Computed values

EuHfO3 in Pnma by DFT-PBE -> maximum local moment m_max 6.63 μB, magnetization 0.00 T, energy change from FM to the most stable non-FM ordering -4 meV per magnetic atom
Ag₃Cd₂Fe₃S₈ in Cc, No. 9 by r²SCAN+rVV10 -> maximum local moment m_max 3.50 μB, magnetization 0.17 T, energy change from FM to the most stable non-FM ordering -278 meV per magnetic atom
Li₂FePdO₄ in P-1, No. 2 by DFT-r2SCAN -> maximum local moment m_max 3.88 μB, magnetization 0.00 T, energy change from FM to the most stable non-FM ordering -24 meV per magnetic atom
NiRh₂Ir in I-4m2, No. 119 by DFT-PBEsol -> maximum local moment m_max 0.26 μB, magnetization 0.10 T, unsigned degree of spin polarisation at EF 2 %
EuGe in Pnma by DFT-PBE -> maximum local moment m_max 6.77 μB, magnetization 1.59 T, unsigned degree of spin polarisation at EF 84 %, energy change from FM to the most stable non-FM ordering 27 meV per magnetic atom
BaYCuFeO₅ in P4/nmm, No. 129 by DFT-r2SCAN -> maximum local moment m_max 3.53 μB, magnetization 0.00 T, energy change from FM to the most stable non-FM ordering -14 meV per magnetic atom
Ba₂MnSiO₆ in C2/c, No. 15 by r²SCAN+U (remark: the magnetic order is undecided) -> maximum local moment m_max 2.69 μB, magnetization 0.24 T, energy change from FM to the most stable non-FM ordering 0.0 meV per magnetic atom
Rb₃Cu₃Co₂S₆ in C2, No. 5 by DFT-r2SCAN -> maximum local moment m_max 2.35 μB, magnetization 0.00 T, unsigned degree of spin polarisation at EF 0.0 %, energy change from FM to the most stable non-FM ordering -38 meV per magnetic atom
RbNi(SO₄)₂ in P-3, No. 147 by r²SCAN+U -> maximum local moment m_max 1.42 μB, magnetization 0.00 T, energy change from FM to the most stable non-FM ordering -2 meV per magnetic atom
tetragonal copper manganese arsenide in P4/nmm, No. 129 by DFT-PBE -> maximum local moment m_max 3.27 μB, magnetization 0.00 T, unsigned degree of spin polarisation at EF 0.0 %, energy change from FM to the most stable non-FM ordering -179 meV per magnetic atom [lab value: MnCuAs (tetragonal Cu2Sb type, P4/nmm): ordered moment = 3.6 μB (film, for Mn, 300 K, neutron diffraction)]
Mn2BS4 in Fd-3m by DFT-PBE -> maximum local moment m_max 1.99 μB, magnetization 0.50 T, unsigned degree of spin polarisation at EF 19 %, energy change from FM to the most stable non-FM ordering 35 meV per magnetic atom
CrMnAs in F-43m, No. 216 by DFT-r2SCAN -> maximum local moment m_max 3.91 μB, magnetization 0.00 T, unsigned degree of spin polarisation at EF 81 %, energy change from FM to the most stable non-FM ordering -392.8 meV per magnetic atom [lab value: CrMnAs (Cu2Sb type, P4/nmm): ordered moment = 3.14 μB (for Mn, M(II) site, mainly Mn)]
CoMnS₂ in Pmc2₁, No. 26 by r²SCAN+rVV10 -> maximum local moment m_max 4.05 μB, magnetization 0.30 T, energy change from FM to the most stable non-FM ordering -229.6 meV per magnetic atom
Sc₃GaC in Cmcm, No. 63 by DFT-r2SCAN -> maximum local moment m_max 0.21 μB, magnetization 0.13 T, unsigned degree of spin polarisation at EF 28 %
Zr₇Mn₂Te₂ in Imm2, No. 44 by DFT-r2SCAN -> maximum local moment m_max 2.81 μB, magnetization 0.00 T, unsigned degree of spin polarisation at EF 0.0 %, energy change from FM to the most stable non-FM ordering -48 meV per magnetic atom
MnSn₂Se₃ in P2₁/m, No. 11 by DFT-r2SCAN -> maximum local moment m_max 4.14 μB, magnetization 0.00 T, energy change from FM to the most stable non-FM ordering -366.6 meV per magnetic atom
Ca₂TiF₆ in I4/mmm, No. 139 by DFT-r2SCAN -> maximum local moment m_max 1.49 μB, magnetization 0.20 T, energy change from FM to the most stable non-FM ordering 0.0 meV per magnetic atom
CoCr₅S₈ in P2/m, No. 10 by DFT-r2SCAN -> maximum local moment m_max 2.69 μB, magnetization 0.00 T, energy change from FM to the most stable non-FM ordering -16 meV per magnetic atom
Fe3PtB in Pm-3m by DFT-r2SCAN -> maximum local moment m_max 2.68 μB, magnetization 1.67 T, unsigned degree of spin polarisation at EF 45 %, energy change from FM to the most stable non-FM ordering 112 meV per magnetic atom
LiVI₃ in P6₃22, No. 182 by r²SCAN+U+rVV10 -> maximum local moment m_max 2.66 μB, magnetization 0.00 T, energy change from FM to the most stable non-FM ordering -65.8 meV per magnetic atom
Gd₂Pd in Pnma, No. 62 by DFT-r2SCAN -> maximum local moment m_max 7.23 μB, magnetization 2.31 T, unsigned degree of spin polarisation at EF 20 %, energy change from FM to the most stable non-FM ordering 16 meV per magnetic atom
Li₁₀Ge₅IrO₁₈ in P1, No. 1 by DFT-r2SCAN -> maximum local moment m_max 1.03 μB, magnetization 0.00 T, energy change from FM to the most stable non-FM ordering -55 meV per magnetic atom
sederholmite (nickel monoselenide) by DFT-r2SCAN -> maximum local moment m_max 1.13 μB, magnetization 0.00 T, energy change from FM to the most stable non-FM ordering -179 meV per magnetic atom
Cs2NaWCl6 in Fm-3m by r²SCAN+rVV10 -> maximum local moment m_max 1.79 μB, magnetization 0.00 T, energy change from FM to the most stable non-FM ordering -7 meV per magnetic atom
MnCuSb in F-43m by DFT-PBE -> maximum local moment m_max 3.91 μB, magnetization 0.00 T, unsigned degree of spin polarisation at EF 0.0 %, energy change from FM to the most stable non-FM ordering -34 meV per magnetic atom [lab value: ordered moment = 3.9 μB (for Mn, at a low temperature, by neutron diffraction, on a powder and a single crystal)]
EuIr₄Ge₂ in Cmmm, No. 65 by DFT-r2SCAN -> maximum local moment m_max 6.71 μB, magnetization 0.66 T, unsigned degree of spin polarisation at EF 39 %, energy change from FM to the most stable non-FM ordering 3 meV per magnetic atom
Mn₂VCl₆ in P-31m, No. 162 by r²SCAN+U+rVV10 -> maximum local moment m_max 4.48 μB, magnetization 0.42 T, energy change from FM to the most stable non-FM ordering -15 meV per magnetic atom
lanthanum manganese oxide in C2/c, No. 15 by r²SCAN+U -> maximum local moment m_max 3.46 μB, magnetization 0.77 T, unsigned degree of spin polarisation at EF 100 %, energy change from FM to the most stable non-FM ordering 101 meV per magnetic atom [lab value: LaMnO3 (orthorhombic, Pnma): ordered moment = 3.7 μB (for Mn, 4.2 K)]
Na2Mn5Cl12 in P2/m by r²SCAN+U+rVV10 (remark: the magnetic order is undecided) -> maximum local moment m_max 4.52 μB, magnetization 0.65 T, energy change from FM to the most stable non-FM ordering 0.0 meV per magnetic atom
NiC₂N₂H₈(C₂O₄) in C2/m, No. 12 by r²SCAN+rVV10 -> maximum local moment m_max 1.64 μB, magnetization 0.00 T, energy change from FM to the most stable non-FM ordering -17 meV per magnetic atom
Sr₄Mn₃O₁₀ in Cmce, No. 64 by r²SCAN+U -> maximum local moment m_max 2.53 μB, magnetization 0.00 T, energy change from FM to the most stable non-FM ordering -23 meV per magnetic atom
La2Mn2Si2N in P42/nmc by DFT-r2SCAN -> maximum local moment m_max 3.37 μB, magnetization 0.00 T, unsigned degree of spin polarisation at EF 0.0 %, energy change from FM to the most stable non-FM ordering -34.1 meV per magnetic atom